Computed values

With PBEsol, we obtain for orthorhombic perovskite SrRuO3 a mean atomic volume of 12 A^3/atom. In the lab, SrRuO3 (Pnma) shows a volume of 12.08 Å³/atom (diffraction). With PET-OMat-S (machine-learned potential), we obtain for FeTi2S2Se2 in C2/m (at 5 gigapascals) a mean atomic volume of 16 A^3/atom. With MACE-MPA-0 (machine-learned potential), we obtain for AgCuPdSn intermetallic in F-43m a mean atomic volume of 17 A^3/atom. Calculations on H3Cu2O3Cl in R-3m (+0.8% (10-10) biaxial strain) with MACE-MPA-0 (machine-learned potential) yield a mean atomic volume of 11 A^3/atom. Experiment gives unstrained H3Cu2O3Cl (R-3m) a volume of 10.50 Å³/atom (diffraction). Calculations on TiPd2Zn in P4/mmm (+2% biaxial strain in the (001) plane) with PBEsol yield a mean atomic volume of 15 A^3/atom. With Stillinger-Weber (force field), we obtain for Zn5S4Se in I-4m2 (+1.2% biaxial strain in the (001) plane) a mean atomic volume of 21 A^3/atom. With GFN1-xTB (tight binding), we obtain for the cobalt nickel silicide Co3NiSi8 in R-3m (at 5 gigapascals) a mean atomic volume of 13 A^3/atom. With LDA, we obtain for InBAs2 in P-4m2 a mean atomic volume of 20 A^3/atom. With r²SCAN, we obtain for Pb5C3Ge2 in P3m1 (at 1.5 GPa) a mean atomic volume of 23 A^3/atom. Calculations on the erbium manganese phosphide Er2Mn6P3 in I4_1/amd with PBE yield a mean atomic volume of 14 A^3/atom. With PBE+D3(BJ), we obtain for SnReS3Se in P3m1 a mean atomic volume of 20 A^3/atom. With PBE, we obtain for 10H-SiC in P3m1 (at 5 gigapascals) a mean atomic volume of 10 A^3/atom. When SiC (P3m1) at ambient pressure is measured, the volume is 10.34 Å³/atom (diffraction). Calculations on NaZnHBr2 in Pmmm with PBEsol yield a mean atomic volume of 19 A^3/atom. With PBE+D3(BJ)-ATM, we obtain for ScOBiS2 in P4/nmm a mean atomic volume of 20 A^3/atom. With PBE, we obtain for Sc2Al3GaN6 in P4mm a mean atomic volume of 10 A^3/atom. Calculations on the tin oxide SnO2 in P4_2/nmc with PET-OMat-S (machine-learned potential) yield a mean atomic volume of 12 A^3/atom. In the lab, SnO2 (P42/mnm) shows a volume of 11.97 Å³/atom (diffraction).